Q: What does r2SCAN give for orthorhombic B₄CoCu₃Fe₄ (Amm2)?
A: The formation energy is -0.05 eV/atom.

Task: estimate the HSE06 result for cubic NbRu₂Zn (Fm3̄m).
Answer: bulk modulus 242 GPa

Task: estimate the r2SCAN result for rhombohedral Al₂Ga₃PSb₄ (R3m) (-2.4% [112̄0] uniaxial strain).
Answer: lattice constant c 52.45 Å, density 4.795 g/cm³, mean distance to the nearest neighbour 2.555 Å, shortest distance from Al to its first shell of neighbours 2.617 Å, longest distance from Al to its first shell of neighbours 2.671 Å and mean transverse strain 0.571 %

Task: estimate the vdW-DF3-opt1 result for La5SbBi4 (I4/m).
Answer: density of states within about 0.2 eV of the Fermi level 0.131 states/eV per atom

Q: What does r2SCAN give for tetragonal Cu₄NiPt₂Rh (I4/mmm) (ε_biax = -0.5% in the (001) plane)?
A: The strain normal to the (001) plane is 0.787 %.

Q: What does r2SCAN give for tetragonal CaSe₄W (I4₁/a)?
A: The onset of strong absorption (10 per μm) is 1.601 eV, the reflectance at 589 nm is 34.98 %, the refractive index at 589 nm is 3.281, the extinction coefficient at 589 nm is 1.363, the refractive index at 193 nm is 1.415 and the extinction coefficient at 193 nm is 1.187.

Task: estimate the r2SCAN result for tetragonal SeSn₃Te₂ (I4/mmm) (remark: without LO-TO splitting).
Answer: highest zone-center phonon 102 cm-1

Q: What does r2SCAN+rVV10 give for a sheet of VCl3?
A: The ionization potential is 6.64 eV.

Q: What does optB88-vdW give for Mn3PtN (P-4m2)?
A: The magnetic moment is 0.00 μB/atom.

Task: estimate the PBEsol result for rhombohedral Co₂Sb₃ (R3̄c).
Answer: density of states within about 0.2 eV of the Fermi level 0.810 states/eV per atom

Q: What does PET-OMAD-S (machine-learned potential) give for tetragonal Ga₂Pt₅Sc (I4/mmm)?
A: The volume is 15.0 Å³/atom.

Task: estimate the M06-SX result for monoclinic Cd₅HgS₃Te₃ (Cm) (ε_biax = +0.8% in the (001) plane).
Answer: calculated band gap 1.17 eV

Q: What does BLYP+D3(BJ) give for Cd6S5Se (R3m) (at 1 GPa)?
A: The hole mass (harmonic mean over directions) is 0.380 m_e.

Q: What does PET-OMat-S (machine-learned potential) give for NbRuCoPt (Pmmm) (+1.5% biaxial strain in the (001) plane)?
A: The volume is 14.6 Å³/atom.

Task: estimate the r2SCAN+D3(BJ) result for triclinic C₈H₅IN₂O₆ (P1̄).
Answer: formation energy -0.23 eV/atom

Task: estimate the PET-OMat-S (machine-learned potential) result for W2Mo2CrN5 (P3m1) (P3m1 order with 9% unlike pairs).
Answer: volume 10.0 Å³/atom

Task: estimate the SevenNet-l3i5 (machine-learned potential) result for orthorhombic Al₂GaIn₃P₆ (C222).
Answer: bulk modulus 65 GPa

Task: estimate the PBEsol result for AgCuBi (I4/mmm).
Answer: formation energy 0.10 eV/atom

Task: estimate the MS-B86bl result for MoCo5Si4 (P4/mmm).
Answer: magnetic moment 0.40 μB/atom

Task: estimate the BLYP result for tetragonal CFe₂RuZn (P4/mmm).
Answer: magnetic moment 0.81 μB/atom

Q: What does PBEsol give for hexagonal Hf₆Sb₂V (P6̄2m) (under 3 GPa)?
A: The density of states within about 0.2 eV of the Fermi level is 0.738 states/eV per atom.

Task: estimate the PET-MAD-S 1.6 (machine-learned potential) result for tetragonal ordered Zr₀.₇₅Ti₀.₂₅O₂ (I4̄2m) (ε_biax = +1.6% in the (001) plane).
Answer: energy relative to the unstrained cell 8.752 meV/atom and mean in-plane stress, positive in tension 7.720 GPa

Q: What does MACE-MPA-0 (machine-learned potential) give for tetragonal AlCo₂Zr (P4/mmm) (ordering with P4/mmm symmetry, 33% of pairs unlike)?
A: The volume is 13.9 Å³/atom.

Task: estimate the MACE-MPA-0 (machine-learned potential) result for NiMoF6 (R-3) (+2.4% uniaxial strain along [0001]).
Answer: energy relative to the unstrained cell 1.584 meV/atom and uniaxial stress, positive in tension 1.525 GPa

Q: What does PET-OMat-S+D3(BJ) (machine-learned potential) give for triclinic C₁₆H₈N₂ (P1̄) (remark: without LO-TO splitting)?
A: The highest zone-center phonon is 3153 cm-1.

Q: What does HISS give for orthorhombic CuInTe₂ (Pmn2₁) (ε_biax = +1.5% in the (001) plane)?
A: The volume is 30.7 Å³/atom.
As measured, unstrained CuInTe2 (I-42d) has a volume of 29.33 Å³/atom (diffraction).

Task: estimate the MACE-MPA-0 (machine-learned potential) result for ZnSiO3 (R-3c).
Answer: volume 8.7 Å³/atom
When ZnSiO3 (C2/c) is measured, the volume is 11.05 Å³/atom (diffraction).

Q: What does SevenNet-l3i5 (machine-learned potential) give for rhombohedral AsGa₃N₂ (R3) (under 3 GPa)?
A: The volume is 14.7 Å³/atom.

Q: What does PBEsol give for Mg2RuH6 (Fm-3m) (+1% uniaxial strain along [111])?
A: The volume is 7.9 Å³/atom.

Task: estimate the r2SCAN result for cubic BaH₆Si (Fm3̄m).
Answer: electron effective mass 0.43 m_e

Task: estimate the r2SCAN result for CV2 (P-3m1) (-1.2% uniaxial strain along [0001]).
Answer: volume 10.7 Å³/atom
In experiments on unstrained CV2 (Pbcn), the volume is 10.99 Å³/atom (diffraction).

Q: What does LDA (VWN) give for CoGaAl (P42/mmc) (+3% uniaxial strain along [001])?
A: The calculated band gap is 0.00 eV.